Computed values

r2SCAN+rVV10 gives TlLu(SO₄)₂ (R-3, No. 148) a low-frequency dielectric constant of 9.
r2SCAN+rVV10 predicts that NaCaAs (P4/nmm, No. 129) has a frequency of the highest optical mode at q = 0 neglecting LO–TO splitting of 244 cm^-1.
DFT (r2SCAN) predicts that alpha-GeS has an electronic contribution to the dielectric constant from r2SCAN of 10.64. In the lab, it shows an electronic permittivity of 14.8 (along c).
DFT (r2SCAN) gives RbSb(BF4)F3 (R3) a D_calc of 3.44 g/cc, an energy relative to competing phases of 60 meV per atom and a cohesive energy (E_coh) of 4.45 eV atom⁻¹.